Simulation summary

compound  symmetry  system  theory  remark  result  expt.
Cl2CuI2Sb  P3m1  -  PBE+D3+U  -  volume 28.8 Å3/atom  -
B6Ce  Pm-3m  -  SevenNet-l3i5 (machine-learned potential)  -  lowest optical phonon frequency at Γ (imaginary shown as negative) 151.4 1/cm  -
O3PbZr  P4mm  -  HSEsol  -  calculated lowest direct band-gap energy E_dir 3.656 eV  -
Mn4TaTi  C2/m  -  DFT-PBE  -  length of lattice vector a 8.235 Å; lattice parameter b 4.784 Å; lattice constant c 7.864 Å; β angle of the conventional unit cell 90.00 °  -
CuInO2  P3m1  +2% uniaxial strain along [0001]  PET-OMAD-S (machine-learned potential)  -  volume 13.7 Å3/atom  unstrained CuInO2 (R-3m): volume 13.60 Å³/atom (diffraction)
AlInO6Sc2  R3  +2% biaxial strain in the (0001) plane  MACE-MPA-0 (machine-learned potential)  -  volume 11.6 Å3/atom  -
ReS2Te2Ti  P-6m2  -  PBE+D3(BJ)  -  heat of formation -0.59 eV/atom  -
Cd3SSe2  P-3m1  -  DFT-PBE  -  volume 22.5 Å3/atom  -
GaLuO3  Cm  -  DFT-PBE  doubtful: the cells may differ in a second way, such as a distortion that only some of them made, so their differences needn't come from the stated change  CBM effective mass 0.33 m_e  -
F8SbV  C2/m  -  PBE+D3(BJ)  doubtful  average DOS within approximately ±0.2 eV of the Fermi level 0.128 states/eV per atom; DOS spin polarization near E_F 19.75 %  -
ScAl3O6  Cm  +0.5% biaxial strain in the (100) plane  DFT-PBE  -  volume 10.0 Å3/atom  -
GaAl2Sb2As  Imm2  +1% biaxial strain in the (001) plane  DFT-PBE  -  volume 28.1 Å3/atom  -